Crystal; Symmetry; Case; Method; Result; experimental value
hexagonal LuSi2; -; -; r2SCAN; "density 7.14 g/cm³; energy above competing phases 138 meV/atom; cohesive energy 4.98 eV/atom; states at Fermi level 0.59 per eV per atom"; LuSi2 (phase not stated): density = 7.81 g/cm³ (X-ray density)
Cu2ZnSiTe2Se2; C2; -; HSE06; energy of formation -0.41 eV/atom; -
tetragonal ZrHfSb; #139; -; r2SCAN; volume 22.3 Å³/atom; -
orthorhombic ZnNd3O; #63; -; r2SCAN+rVV10; "shear modulus 33 GPa; Young's modulus 86 GPa"; -
orthorhombic BeSiN2; -; F_i; SCAN; "binding energy of one added F atom -2.28 eV; volume that one added F atom takes up 12.5 Å³; change of the cell's net moment with one F atom added 1 μB"; -
zinc-blende AlP (110) surface; -; -; r2SCAN; ionization energy 5.96 eV; -
orthorhombic Pt3La2Si; #26; -; r2SCAN; net moment 0.00 μB/atom; -
Bi12GaO20; I23; -; r2SCAN; energy of formation -1.31 eV/atom; -
rhombohedral Bi3SmO6; #146; -; r2SCAN; volume 16.2 Å³/atom; -
monoclinic CeLiO2; #14; -; r2SCAN; volume 12.6 Å³/atom; -
tetragonal AlNi6W; #123; -; RPBE; adsorption energy of H by RPBE -0.55 eV; -
HgCd4Te5; I-4; -; HSE06; "theoretical least direct gap 1.24 eV; theoretical band gap with spin-orbit coupling 0.93 eV"; HgCd4Te5 (alloy, F-43m): band gap = 1.05 eV (300 K, optical transmission)
ThNb2O7; C2/m; (40-1) surface; r2SCAN; surface energy 0.86 J/m2; -
Th3P4-type La3Se4; -; -; r2SCAN; energy of formation -2.30 eV/atom; formation enthalpy = -1340 kJ/mol (298 K)
tetragonal CdPt9Hf2; #123; -; r2SCAN; "shear modulus 92 GPa; Young's modulus 245 GPa"; -
CuAlTe2; I-42d; neutral Cu vacancy, Cu-rich; r2SCAN; defect formation energy 0.24 eV; -
tetragonal Pb3Li (112) surface; #139; -; r2SCAN; adsorption energy of whole H2O in r2SCAN -0.66 eV; -
ZrRu2; P63/mmc; (21-30) surface; r2SCAN; work function 4.02 eV; -
monoclinic W4Gd2O15 (010) surface; #14; -; r2SCAN+U; adsorption energy of H on an anion -0.21 eV; -
rhombohedral Mn4ZnS8; #166; -; r2SCAN; "density 3.70 g/cm³; energy above competing phases 67 meV/atom; cohesive energy 3.72 eV/atom; states at Fermi level 0.21 per eV per atom"; -
orthorhombic N2O; #62; -; HSE06; theoretical band gap 7.60 eV; -
monoclinic Sc4Te4Se (101) surface; #12; -; r2SCAN; surface energy 0.39 J/m2; -
orthorhombic ordered Hg0.25Cd0.75O; #31; -; the study of doping limits (r2SCAN, against HSE06's band edges); "n-type doping limit below the conduction-band bottom -1.59 eV; p-type doping limit above the valence-band top 0.79 eV"; -
BaHf4N6; Cmcm; (130) surface; r2SCAN; surface energy 1.18 J/m2; -
hexagonal InTi2N; #194; -; PBEsol; "mean surface energy of the equilibrium shape 1.798 J/m²; share of the equilibrium shape on its main form of face 41 %; flatness of the equilibrium shape 1; elongation of the equilibrium shape 1.23; sphericity of the equilibrium shape 0.93; formation energy of a 5 nm particle -1.011 eV per atom"; -
tetragonal Sn4Be8CuSi3P16; #82; -; r2SCAN; energy of formation -0.27 eV/atom; -
monoclinic In3Te2Se2 (31-1) surface; #12; -; r2SCAN+rVV10; surface energy 0.36 J/m2; -
orthorhombic Rb3I2Br; #71; -; r2SCAN+rVV10; bulk modulus 13 GPa; -
orthorhombic Ca2GeO4; #74; -; r2SCAN+rVV10; "density 3.91 g/cm³; energy above competing phases 82 meV/atom; cohesive energy 5.61 eV/atom"; Ca2GeO4 (γ, olivine type, Pnma): density = 3.53 g/cm³
rhombohedral HfSi6Te8; #148; -; r2SCAN+rVV10; "shear modulus 16 GPa; Young's modulus 38 GPa"; -
L21 MnFe2Si (110) surface; -; slab: large; RPBE; adsorption energy of O by RPBE -0.937 eV; -
orthorhombic GaKSb4; #62; -; r2SCAN+rVV10; bulk modulus 26 GPa; -